DFT results

Ti4In2CO (P-3m1), -1.5% biaxial strain in the (0001) plane by GGA-PBEsol => density of states within about 0.2 eV of the Fermi level 0.521 states/eV per atom, energy relative to the unstrained cell 5.621 meV/atom, mean in-plane stress, positive in tension -4.117 GPa
NbVN2 (P-6m2) by MACE-MPA-0 (machine-learned potential) => energy relative to the Pmm2 order -12.39 meV/atom
HfZrSe4, sheet, -2.4% uniaxial strain in its plane, at right angles to a shortest lattice vector by GGA-PBEsol => ionization energy 5.3 eV
Heusler InAg₂Li by LAK => density of states within about 0.2 eV of the Fermi level 0.286 states/eV per atom, mean Fermi velocity 12.50 10⁵ m/s
NiRu (P4/mmm), on the lattice of RuIr by WC => density of states within about 0.2 eV of the Fermi level 1.741 states/eV per atom, mean Fermi velocity 3.001 10⁵ m/s, largest spin moment on one atom 0.000 μB
R8 germanium (R3̄) by GGA-PBEsol => density of states within about 0.2 eV of the Fermi level 0.130 states/eV per atom, shear modulus (Hill average) 42.80 GPa, Young's modulus (Hill average) 105.3 GPa, energy relative to the P63/mmc structure 99.37 meV/atom, Poisson's ratio (Hill average) 0.230, Vickers hardness (empirical estimate) 6.463 GPa; vs measured: Ge (Fd-3m): shear modulus = 54.8 GPa, Young's modulus = 129 GPa, Poisson's ratio = 0.207 (isotropic average of measured elastic constants), microindentation hardness = 7.8 GPa
PtHfSi (F4̄3m) by GGA-PBE => hole mass (harmonic mean over directions) 0.427 m_e
SnAg (P6₃/mmc) by GGA-PBEsol => lowest optical phonon at the zone centre (negative if imaginary) 84.14 cm⁻¹
WSO₆ (P4mm) by SevenNet-0 (machine-learned potential) => volume 13 Å³ per atom
AgLiO (P4̄2m) by SevenNet-0 (machine-learned potential) => volume 15 Å³ per atom
TiCsOSe (Pmm2) by optB88-vdW => magnetic moment 0.2 μB per atom
AgSbSe₂ (silver antimony selenide) (R3̄m) by LDA => density of states within about 0.2 eV of the Fermi level 0.186 states/eV per atom, mean Fermi velocity 5.521 10⁵ m/s
W₃TaO₈ (Pmmm), -2.25% biaxial strain in the (100) plane by GGA-PBE => longest distance from W to its first shell of neighbours 2.049 Å, strain normal to the (100) plane 2.074 %
antifluorite potassium oxide, +1.6% uniaxial strain along [111], other dimensions held by GGA-PBEsol => computed smallest direct gap 2.296 eV
zinc-blende gallium arsenide (F4̄3m), +0.8% uniaxial strain along [110] by LDA => lowest optical phonon at the zone centre (negative if imaginary) 269.6 cm⁻¹
Sc₂CdO₄ (I4̄) by r²SCAN => volume 17 Å³ per atom
AlGaBAs₃ (P3m1) by GGA-PBE => volume 20 Å³ per atom
ordered NaBr₀.₇₅Cl₀.₂₅ (Pm3̄m) by SCAN => electron effective mass 0.34 electron masses
RhEu₂Er (Pnma) by PBE+U => volume 31 Å³ per atom
Ir₆LiP₄ (P6̄m2), on the lattice of LiCo6P4 by GGA-PBE => density of states within about 0.4 eV of the Fermi level 0.282 states/eV per atom
ordered Zr₀.₅Ti₀.₅Ge₀.₅Si₁.₅ (C2) by LDA => density of states within about 0.2 eV of the Fermi level 0.347 states/eV per atom
ordered Hf₀.₅Ti₀.₅Si₀.₅Ge₀.₅ (Pm), -3% biaxial strain in the (001) plane by r²SCAN => density of states within about 0.2 eV of the Fermi level 0.345 states/eV per atom, energy relative to the unstrained cell 24.96 meV/atom, mean in-plane stress, positive in tension -8.261 GPa
FeCuI₄ (Cm), -1.5% biaxial strain in the (001) plane by rev-vdW-DF2 => density of states within about 0.2 eV of the Fermi level 1.089 states/eV per atom, spin polarisation near the Fermi level -34.73 %, largest spin moment on one atom 3.344 μB, energy relative to the unstrained cell 2.519 meV/atom, mean in-plane stress, positive in tension -0.889 GPa
α-LiAlO2 (R-3m), +2% biaxial strain in the (0001) plane by GGA-PBE => lowest optical phonon at the zone centre (negative if imaginary) 216.4 cm⁻¹
ordered AlSe₀.₅S₀.₅, two-dimensional crystal by GGA-PBE => ionization energy 6.0 eV
Hf2WMoN4 (C2/m), -1.2% uniaxial strain along [010] by GGA-PBEsol => density of states within about 0.2 eV of the Fermi level 0.235 states/eV per atom, energy relative to the unstrained cell 2.033 meV/atom, uniaxial stress, positive in tension -5.078 GPa
ordered HfSe₁.₇₅Te₀.₂₅ (Pm) by B3LYP (remark: doubtful: the run may have ended in a false, metastable or unconverged electronic or spin state) => computed band gap 0.0 eV
ordered In₀.₅Ga₀.₅Se₀.₅Te₀.₅ (P3m1) by PBE0 => computed band gap 1.4 eV
Ga₂Se₃ (gallium(III) selenide) (P6₁22) by r²SCAN => computed band gap 1.7 eV; vs measured: Ga2Se3 (β, Cc): band gap = 1.96 eV (300 K, indirect, electroabsorption)
ordered Ta₀.₂₅Nb₁.₇₅CN (C2), +2.4% biaxial strain in the (001) plane, other dimensions held by r²SCAN => mean distance to the nearest neighbour 2.249 Å, shortest distance from Ta to its first shell of neighbours 2.248 Å, longest distance from Ta to its first shell of neighbours 2.269 Å
VInCd₂O₆ (C2/m) by GGA-PBEsol (remark: doubtful) => hole mass (harmonic mean over directions) 1.969 m_e
Re₃NbS₆Se₂ (P3m1) by PBE+D3(BJ) (remark: doubtful) => magnetic moment 0.0 μB per atom